First-principles data

Crystal, Symmetry, Case, lab value, Method, Remark, Result
HgZn4SeTe4, "R3m, no. 160", -, -, OFR2, doubtful: the gap is so narrow that the bands may be crossed or inverted, calculated smallest direct gap 0.141 eV
KLuTe2, "R-3m, no. 166", -, -, HSE06, -, calculated smallest direct gap 3.052 eV; hole mass (harmonic mean over directions) 0.305 m_e
Li6OTe2, P-3m1, -, -, HSE06, -, calculated smallest direct gap 2.375 eV; hole mass (harmonic mean over directions) 0.449 m_e
HfAuAl, "F-43m, no. 216", "+1% equibiaxial strain in (001), other strain components zero", -, DD-r2SCANH, -, calculated smallest direct gap 1.130 eV
ZnSnP2, "P-4m2, no. 115", -, "ZnSnP2 (chalcopyrite, I-42d): band gap = 1.45 eV", HSEsol, -, calculated smallest direct gap 1.306 eV
Ba4SeTe3, "Cmmm, no. 65", -1.6% (001) biaxial strain, -, revM11, -, calculated smallest direct gap 6.660 eV
ZnS, "P3m1, no. 156", -, "ZnS (sphalerite, F-43m): band gap = 3.6 eV", GGA-PBEsol, -, calculated smallest direct gap 2.119 eV
SrO4I2, Ccce, -, -, vdW-DF-cx, doubtful: it relaxed to a cell whose proportions differ from the given one's by over 8%, calculated smallest direct gap 0.454 eV
Cs2Li4Br5Cl, "I-42m, no. 121", -, -, TASK, -, calculated smallest direct gap 7.395 eV
MgHgBe2Te4, "P3m1, no. 156", -, -, rMGGAC, -, calculated smallest direct gap 1.961 eV
B2NP, "I-42d, no. 122", -, -, r2SCAN-L, -, calculated smallest direct gap 2.661 eV
K2AgSb, "Cmcm, no. 63", "uniaxial [100] strain of -2.25%, laterally clamped", -, GGA-PBEsol, -, calculated smallest direct gap 1.279 eV
MgAl2S4, "R-3m, no. 166", -, "MgAl2S4 (Pnma): band gap = 4.33 eV (single crystal, 13 K, optical absorption)", r2SCAN+D3(BJ), -, calculated smallest direct gap 2.843 eV
Li4SrAs2, "R-3m, no. 166", -, -, r2SCANh, -, calculated smallest direct gap 2.493 eV
Ga2AlSb2As, "Imm2, no. 44", -, -, evGW0@r2SCAN, -, calculated smallest direct gap 1.720 eV
Sc2InAlN4, "R3m, no. 160", -, -, GGA-PBEsol, -, calculated smallest direct gap 1.550 eV
Ag2GaBSSe3, P1, +1% biaxial strain in the (001) plane, -, r²SCAN, -, calculated smallest direct gap 1.610 eV
3R-MoS2, -, under uniaxial strain of +1% in the [0001] direction, -, TASK, -, calculated smallest direct gap 1.912 eV
Hf3ZrS8, "P-3m1, no. 164", -, -, HSE06+D3(BJ), -, calculated smallest direct gap 1.628 eV
At2I, "C2, no. 5", -, -, HISS, -, calculated smallest direct gap 1.788 eV
Na3Nb2BiO9, P-3m1, -, -, B3PW91, -, calculated smallest direct gap 3.889 eV
Sr4SSe3, "Pmmm, no. 47", -, -, HSE06, -, calculated smallest direct gap 3.163 eV
AuS2Cl, C2221, on the lattice of AuS2Br, -, HSE06+D3, -, calculated smallest direct gap 1.976 eV
RuIn3, "P42/mnm, no. 136", under +3.6% shear between [001] and [110], -, HISS, -, calculated smallest direct gap 1.136 eV; energy relative to the unstrained cell 6.845 meV/atom; shear stress 2.770 GPa
GaAl5As6, P-4m2, -, -, HSE06, -, calculated smallest direct gap 2.103 eV
antifluorite Mg2Si, -, under uniaxial strain of -1% in the [111] direction, "unstrained Mg2Si (Fm-3m): smallest direct gap = 2.17 eV (roughly, at 77 K, by reflectivity)", r2SCAN0, -, calculated smallest direct gap 3.528 eV
15R-SiC, -, under an applied pressure of 20 GPa, "SiC (cubic, F-43m) at ambient pressure: smallest direct gap = 6.0 eV (300 K)", TPSSh, -, calculated smallest direct gap 3.933 eV
AgBiF4, I41/amd, +0.8% biaxial strain in the (001) plane, -, HSE06, -, "calculated smallest direct gap 5.062 eV; energy relative to the unstrained cell 0.703 meV/atom; mean in-plane stress, positive in tension 0.899 GPa"
stannite Cu2CdSnSe4, I-42m, "+4.5% uniaxial strain along [001], other dimensions held", "unstrained Cu2CdSnSe4 (tetragonal, I-42m): band gap = 0.96 eV", HSEsol, -, "calculated smallest direct gap 0.584 eV; energy relative to the unstrained cell 12.22 meV/atom; uniaxial stress, positive in tension 3.561 GPa"
Pb2SeTe, "R-3m, no. 166", "+3% equibiaxial strain in (0001), other strain components zero", "unstrained PbSe0.5Te0.5 (alloy, Fm-3m): band gap = 0.3 eV (300 K, optical gap)", HISS+SOC, -, "calculated smallest direct gap 0.367 eV; energy relative to the unstrained cell 18.00 meV/atom; mean in-plane stress, positive in tension 2.869 GPa"
CsRbIn2Cl6, Cm, -, -, HSE06, -, calculated smallest direct gap 4.219 eV
bct Si, "I4/mmm, no. 139", -, "Si (phase not stated): smallest direct gap = 3.4 eV (4.2 K, at Γ point)", r²SCAN, -, calculated smallest direct gap 0.595 eV